Crystal, Symmetry, System, Functional, Remark, Result, expt.
Mn2CoNiP2, P21/m, "(010) surface, 3.4 Å film", PBEsol, -, electronic DOS in a window of about ±0.2 eV centered on the Fermi energy 0.715 states/eV per atom; DOS spin polarization near EF -21.33 %; largest on-site spin moment 2.896 Bohr magnetons, -
MnP-type nickel monosilicide, -, "(100) face, 7.7 Å slab", PBE, -, electronic DOS in a window of about ±0.2 eV centered on the Fermi energy 0.553 states/eV per atom, -
indium(III) phosphide, -, "slab cut parallel to the (10-10) plane, thickness ≈ 10 Å", PBE, -, electronic DOS in a window of about ±0.2 eV centered on the Fermi energy 0.485 states/eV per atom, -
barium silicide, P6/mmm, "(11-20) face, 10.3 Å slab", PW91, -, electronic DOS in a window of about ±0.2 eV centered on the Fermi energy 0.316 states/eV per atom, -
MoIr, P-6m2, "(11-20) surface, 6.9 Å film", PW91, -, electronic DOS in a window of about ±0.2 eV centered on the Fermi energy 1.108 states/eV per atom, -
SrAg2Sn2, I4/mmm, "(100) face, 6.9 Å slab", PBE, doubtful, electronic DOS in a window of about ±0.2 eV centered on the Fermi energy 0.510 states/eV per atom, -
MoCrSi2, P21, "(001) face, 9.4 Å slab", PBEsol, -, electronic DOS in a window of about ±0.2 eV centered on the Fermi energy 0.777 states/eV per atom, -
NbMo2, Fmmm, "(100) face, 8.0 Å slab", PBE, -, electronic DOS in a window of about ±0.2 eV centered on the Fermi energy 1.058 states/eV per atom, -
CoPd, Fd-3m, -, PW91, -, electronic DOS in a window of about ±0.2 eV centered on the Fermi energy 1.132 states/eV per atom; DOS spin polarization near EF -74.00 %; largest on-site spin moment 1.892 Bohr magnetons, "Co0.5Pd0.5 (alloy, Fm-3m): ordered moment = 1.97 μB (for Co, magnetic diffuse neutron scattering)"
TiSnS4, C2/m, -, LDA, -, electronic DOS in a window of about ±0.2 eV centered on the Fermi energy 0.198 states/eV per atom, -
ordered Ta0.5Nb0.5C, P-6m2, "(11-20) face, 6.0 Å slab", r2SCAN, -, electronic DOS in a window of about ±0.2 eV centered on the Fermi energy 0.401 states/eV per atom, -
NbW3, Cmmm, "(010) face, 9.0 Å slab", PBE, doubtful, electronic DOS in a window of about ±0.2 eV centered on the Fermi energy 0.662 states/eV per atom, -
ε-Cu3Sn, Pmmn, "(100) face, 4.3 Å slab", PBEsol, -, electronic DOS in a window of about ±0.2 eV centered on the Fermi energy 0.511 states/eV per atom, -
PtInSn, Pmmn, "(010) face, 6.8 Å slab", PBEsol, -, electronic DOS in a window of about ±0.2 eV centered on the Fermi energy 0.472 states/eV per atom, -
Co2Ni3, Immm, "(001) surface, 12.2 Å film", LDA, -, electronic DOS in a window of about ±0.2 eV centered on the Fermi energy 1.301 states/eV per atom; DOS spin polarization near EF -75.40 %; largest on-site spin moment 1.825 Bohr magnetons, -
CaF2-type cobalt disilicide, -, "(111) face, 6.1 Å slab", PBEsol, -, electronic DOS in a window of about ±0.2 eV centered on the Fermi energy 0.557 states/eV per atom, -